Computed values

When the neutral H interstitial (H_i) in Ba2Au4GaGe3 [P-4m2] (calculated in a cell of 30 atoms) is calculated with rev-vdW-DF2 (remark: doubtful: the average over energy may be far from the value at the Fermi level itself, and can even change the other way), the density of states N(E) averaged over approximately EF ± 0.4 eV is 0.438 states/eV per atom. We ran SCAN+rVV10 on a neutral vacant Ga site (VGa) (site 2 of 4) in La2Au3Ga5 [P-4m2] (calculated in a cell of 30 atoms) and found that its density of states N(E) averaged over approximately EF ± 0.4 eV is 0.448 states/eV per atom. We ran HSE06+D3(BJ) on a sheet of Hf3VS4Se4 [Pm] (2 layers) and found that its net magnetization is 0.1 Bohr magnetons per atom. We ran DFT-PBEsol on L21 MnFe2Si and found that its cell volume per atom is 11 A^3/atom. When MnFe2Si (Fm-3m) is measured, the volume is 10.92 Å³/atom (diffraction). When a Pd-for-Pt substitution (PdPt) in Fr2PtH2 [I4/mmm] (on 1 of 5 sublattice sites) is calculated with r2SCAN+rVV10, the energy of substitution is 0.4 eV. When RhAuIn4 [P4/mmm] is calculated with BEEF-vdW, the density of states N(E) averaged over approximately EF ± 0.2 eV is 0.459 states/eV per atom. When a Sb-for-Ge substitution (SbGe) in Y8CGe3Te4 [R-3m] (on 1 of 6 sublattice sites) is calculated with DFT-HSE06 (remark: doubtful: it includes the strain energy of another functional's geometry), the energy of substitution is -0.7 eV. When a (10-10)-oriented film of YRhZn (ca. 12 Å thick, in the ordered crystal's own setting) is calculated with optB88-vdW, the density of states N(E) averaged over approximately EF ± 0.2 eV is 0.414 states/eV per atom.